First-principles data

Formula  Symmetry  Case  Method  V/N [Å3/atom]  observed
MnFeCo2  Imm2  +1.2% biaxial strain in the (001) plane  MEAM (force field)  11.6  -
TiO2-II  Pbcn  -1% biaxial strain in the (100) plane  LDA  9.8  unstrained TiO2 (P42/mnm): volume 10.38 Å³/atom (diffraction)